[HSE06] Mg2Sc2Ir4B(1 0 1) surface [I4/mmm, #139], 4.7 Å thick: calculated energy gap = 0.00 eV
[HISS] vanadium(V) oxyfluoride [P21/c, #14], two-dimensional structure, 2 monolayers: calculated energy gap = 6.42 eV
[r²SCAN] Mn2GaGe(1 1 0) surface [I4mm, #107], 5.7 Å thick: calculated energy gap = 0.00 eV
[r²SCAN] Mg4YCu2(10-11) surface [R-3m, #166], 12.2 Å thick: calculated energy gap = 0.00 eV
[LDA] Si4C(1 0 1) surface [I41/amd, #141], 10.4 Å thick: calculated energy gap = 0.00 eV; vs experiment: Si0.8C0.2 (alloy, amorphous): band gap = 2.0 eV (film, plasma-deposited from SiH4 and C2H4)
[r2SCAN+rVV10] PdNiGe(10-10) surface [P-62m, #189], 21.5 Å thick: calculated energy gap = 0.00 eV
[HSE06] ZnAlPS, (11-20) slab, approximately 13 Å thick, indexed in the ordered unit cell, with N on the outermost P sites: calculated energy gap = 2.76 eV
[PBEsol+DMFT] TiGe [Cmcm], (001) surface, 5.5 Å film: calculated energy gap = 0.00 eV
[HSE06] LaNiAl4Ge2(10-10) surface [R-3m, #166], 4.7 Å thick: calculated energy gap = 0.00 eV
[r²SCAN] In4AlP3SbAs [Cm, #8]: calculated energy gap = 0.51 eV
[HSE12s] HfO2 [Pmn21]: calculated energy gap = 5.71 eV; vs experiment: HfO2 (amorphous): band gap = 5.7 eV (electron energy loss spectroscopy)
[r²SCAN] Nb2AuC [Cmcm]: calculated energy gap = 0.00 eV
[PBEsol] RbGaH [C2/m]: calculated energy gap = 0.00 eV
[PBEsol+DMFT] RhNiP [P-62m, #189]: calculated energy gap = 0.00 eV
[v2-sregTM] TaPt2S2Se4 [Cm, #8], two-dimensional structure, 2 monolayers: calculated energy gap = 0.00 eV
[PBEsol] TaPt [P4/nmm], (110) surface, 14.2 Å film: calculated energy gap = 0.00 eV; vs experiment: bulk TaPt (phase not stated): band gap = 0 eV (a metal, no gap)
[HSEsol] AgCNS [C2/c, #15]: calculated energy gap = 3.39 eV; vs experiment: AgCNS (C2/c): band gap = 3.4 eV (powder, nanostructure, diffuse reflectance)
[HSE06] Y3Sc3P2As3Sb [Cm]: calculated energy gap = 0.00 eV
[r²SCAN] KInGe2O6(0 0 1) surface [C2/c, #15], 5.4 Å thick: calculated energy gap = 1.51 eV
[r²SCAN] Cs2ZrCl4Br2 [C2/m, #12]: calculated energy gap = 3.62 eV
[r2SCAN+SOC] WC-type ruthenium monoboride: calculated energy gap = 0.00 eV
[HSE06] TaRuAu [I4mm]: calculated energy gap = 0.35 eV
[rMS-RPBEl] NbO-type tungsten mononitride(1 1 0) surface, 12.5 Å thick: calculated energy gap = 0.00 eV
[HSE06] Y4IrAg3(1 1 0) surface [P4/mmm, #123], 4.9 Å thick: calculated energy gap = 0.00 eV